Calculated properties

Q: What does GGA-PBEsol give for orthorhombic AlIn3N3Sb in #25 (shear strain of +3.6% between the [100] and [001] directions)?
A: The D(E) averaged from about 0.2 eV below to about 0.2 eV above E_F is 0.161 states/eV per atom, the strain energy is 3.414 meV atom⁻¹ and the shear stress τ is 1.708 GPa.

Q: What does WC give for TaV3N4 in R-3m?
A: The D(E) averaged from about 0.2 eV below to about 0.2 eV above E_F is 0.765 states/eV per atom.

Task: estimate the GGA-PBEsol result for tetragonal MoW3O12 in #107 (+1% isotropic strain within the (001) plane).
Answer: lattice parameter a 7.600 Å, unit-cell parameter c 7.813 Å, ρ 6.178 g/cm^3, mean nearest-neighbour distance 1.837 Å, distance from tungsten to the closest atom in its first coordination shell 1.759 Å and longest W–neighbour distance in the first coordination sphere 1.917 Å

Q: What does PET-MAD-S 1.6 (machine-learned potential) give for tetragonal BAlN2 in #115?
A: The G_VRH is 190.4 GPa, the polycrystalline Young's modulus (Hill) is 462.3 GPa, the stiffness matrix element C11 is 581.1 GPa, the stiffness matrix element C12 is 39.01 GPa, the stiffness matrix element C13 is 164.4 GPa and the stiffness matrix element C33 is 535.7 GPa.

Task: estimate the r²SCAN result for a two-dimensional crystal of BiSbSeTe2 (+4.5% in-plane uniaxial strain perpendicular to the shortest lattice vector).
Answer: lattice parameter a 4.224 Å, cell parameter along the b axis 7.732 Å, mean nearest-neighbour distance 3.020 Å, out-of-plane distance between the outermost atoms 7.042 Å, distance from antimony to the closest atom in its first coordination shell 2.987 Å and longest Sb–neighbour distance in the first coordination sphere 3.123 Å

Task: estimate the PBE+D3 result for orthorhombic Au2Cs2Br5Cl in #42.
Answer: theoretical energy gap 0.2 eV

Measurements on AgCl (Fm-3m) find a band gap of 3.2 eV (298 K).
Task: estimate the rSCAN result for hexagonal AgCl in #186.
Answer: theoretical energy gap 1.6 eV

When CuScO2 (3-layer polytype, R-3m) at ambient pressure is measured, the optical gap is 3.88 eV (powder, UV-vis absorption spectra).
Task: estimate the r2SCANh result for 3R-CuScO2 (at p = 3 GPa).
Answer: theoretical min. direct gap 3.311 eV

Task: estimate the GGA-PBE result for rhombohedral NbVCN in #160.
Answer: E_form -0.8 eV/atom

Task: estimate the HSE06@PBE result for monoclinic ZrCl4 in #13 (uniaxially strained by +2.4% along [100]).
Answer: theoretical energy gap 5.2 eV

Q: What does AM05 give for VNbO4 in I-4m2 (remark: doubtful: it includes the strain energy of another functional's geometry)?
A: The energy difference ΔE with respect to the Cm phase is 20.46 meV atom⁻¹.

Q: What does GGA-PBE give for cubic In4ZnHgO8 in #216?
A: The volume per atom is 14 Å3/atom.

Q: What does GGA-PBEsol give for Fe2InP in P21?
A: The E_form is -0.1 eV/atom.

Task: estimate the PET-OMAD-S (machine-learned potential) result for cubic SnInLi2 in #225 (at p = 4 GPa).
Answer: volume per atom 17 Å3/atom

Q: What does GGA-PBE give for cubic AlCuRu in #216 (-3% isotropic strain within the (111) plane)?
A: The volume per atom is 15 Å3/atom.

Task: estimate the GGA-PBEsol result for orthorhombic Ni6Co3Fe2Mn in #25.
Answer: volume per atom 11 Å3/atom

Q: What does GGA-PBE give for monoclinic Co2RhRu in #8 (under biaxial strain of +2% in the (010) plane, other dimensions fixed)?
A: The D(E) averaged from about 0.2 eV below to about 0.2 eV above E_F is 1.373 states/eV per atom, the mean Fermi speed is 2.611 10⁵ m/s, the spin polarisation in the vicinity of the Fermi level is -2.79 %, the maximum local spin moment is 1.539 Bohr magnetons, the strain energy is 14.96 meV atom⁻¹ and the average of the two in-plane principal stresses (tension taken as positive) is 9.492 GPa.

Q: What does PET-OMat-S (machine-learned potential) give for Pd5NiTe6 in P-3m1?
A: The volume per atom is 21 Å3/atom.

Q: What does PBE+U give for orthorhombic CrEuBC in #59?
A: The volume per atom is 14 Å3/atom.

Q: What does GGA-PBE give for rhombohedral Li2Na2SSe in #160 (remark: doubtful)?
A: The m_h* (harmonic average over directions) is 0.805 m_0.

Task: estimate the EAM (force field) result for L12 AgPt3 in #221 (under biaxial strain of +1.5% in the (110) plane, other dimensions fixed).
Answer: strain energy 11.12 meV atom⁻¹ and average of the two in-plane principal stresses (tension taken as positive) 7.445 GPa

Task: estimate the PBE+D3(BJ) result for cubic BiNa3Se3 in #198.
Answer: m_h* (harmonic average over directions) 1.622 m_0

Task: estimate the LDA result for TlBPAs in R3m.
Answer: lowest optical-branch frequency at the BZ center (negative for an imaginary mode) 46.32 1/cm

Q: What does LDA give for InGaNSb in P3m1 (remark: doubtful: it includes the strain energy of another functional's geometry)?
A: The E_form is 0.0 eV/atom.

Q: What does GGA-PBEsol give for orthorhombic SnNiCu2 in #59?
A: The D(E) averaged from about 0.2 eV below to about 0.2 eV above E_F is 0.404 states/eV per atom.

Task: estimate the LAK result for rhombohedral Co3Ir in #166.
Answer: magnetization M 1.6 μB/atom

Q: What does SevenNet-l3i5 (machine-learned potential) give for BNbO4 in I41/amd?
A: The E_form is -2.5 eV/atom.

Task: estimate the MACE-MPA-0 (machine-learned potential) result for Ge3Si3N8 in P31c (+1% biaxial strain in the (0001) plane).
Answer: strain energy 2.679 meV atom⁻¹ and average of the two in-plane principal stresses (tension taken as positive) 3.649 GPa

Task: estimate the LAK result for cubic YLa3C in #221 (remark: doubtful: it includes the strain energy of another functional's geometry).
Answer: E_form 0.1 eV/atom

Task: estimate the GGA-PBEsol result for rhombohedral GaIn3H12 in #166.
Answer: E_form 0.3 eV/atom

Task: estimate the GGA-PBEsol result for cubic ZnBa2TeO6 in #225 (remark: doubtful).
Answer: orientationally averaged electronic relative permittivity ε_r,∞ 5.043 and directionally averaged long-wavelength refractive index 2.246

Task: estimate the GGA-PBE result for rhombohedral AlInSb2 in #160 (uniaxially strained by -1% along [0001]).
Answer: theoretical min. direct gap 0.266 eV